Benchmark for NpPd3 (P63/mmc)

Lattice constant a
- calculated, PBEsol: 5.749 Å
- lab: 5.767 Å

Lattice constant c
- calculated, PBEsol: 9.446 Å
- lab: 9.544 Å